Calculated properties

Formula; Space group; Case; Theory; Remark; Atomic volume [Å³ per atom]; measured
Ga2 S1 Te1; Fmmm, #69; P = 4 GPa; PET-OMat-S (machine-learned potential); -; 22.9; -
Pd1 Pt1 S2; P-3m1, #164; -; SevenNet-0 (machine-learned potential); -; 16.7; -
Nb3MoO8; C222; -; DFT (PBEsol); -; 11.4; -
Ruddlesden-Popper Sr3Mo2O7; I4/mmm, #139; -; DFT (PBE); -; 13.7; -
Pb6Sn2Se3Te5; Amm2; -1% biaxial strain in the (001) plane; PET-OMat-S (machine-learned potential); -; 32.4; -
Al3 As2 B3 N4; P3m1, #156; -; PET-OMAD-S+D3(BJ) (machine-learned potential); -; 12.1; -
Ta3Nb5N8; P3m1; -1.6% biaxial strain in the (0001) plane; DFT (PBEsol); -; 10.4; -
H1 Se1 Y1; P-6m2, #187; -2.4% strain applied along the [11-20] axis; r2SCAN+rVV10; -; 16.3; -
F6 Rb2 Sn1; P-3m1, #164; -; DFT (PBE); -; 18.4; -
Br1 P1 Zn2; P3m1, #156; -; rev-vdW-DF2; -; 24.0; -
Ba2 Fe1 Mo1 Se6; I4/m, #87; P = 1.5 GPa; MACE-MPA-0 (machine-learned potential); -; 25.2; -
Al4NP2Sb; P-4m2; -; PET-OMAD-S (machine-learned potential); -; 18.9; -
B-Nb2O5; -; -0.5% strain applied along the [100] axis; DFT (PBEsol); -; 12.0; unstrained Nb2O5 (C2/c): volume 11.91 Å³/atom (diffraction)
O8 Ti3 Zr1; Cm, #8; (100) in-plane biaxial strain of +2.4%; DFT-LDA; -; 12.5; -
Ba1 Mn1 O7 P2; P-1, #2; -; PBE+U; -; 13.9; -
Sc2TiGeO7; Cmc21; -; rigid-ion Morse (force field); doubtful: it relaxed to a cell whose proportions differ from the given one's by over 8%; 11.4; -